Crystal	Space group	System	Functional	Remark	Maximum zone-center phonon frequency (no LO-TO splitting) [1/cm]	measured
rhombohedral Pb2CdSnTe4	No. 160	ε_[0001] = +1%, uniaxial	SevenNet-l3i5 (machine-learned potential)	without LO-TO splitting	120	-
rhombohedral Ba2OsBiO6	No. 148	under an applied pressure of 6 GPa	HISS	not the ground state; without LO-TO splitting	826	-
rhombohedral SrCa3Ag6In2	No. 160	-	PET-MAD-S 1.6 (machine-learned potential)	without LO-TO splitting	168	-
1T-VS2	P-3m1	+3.38% shear strain between [11-20] and [0001]	LDA	without LO-TO splitting	458	unstrained VS2 (P-3m1): highest zone-centre phonon = 390 cm⁻¹ (powder, 5 K, far-infrared absorption in a CsI pellet)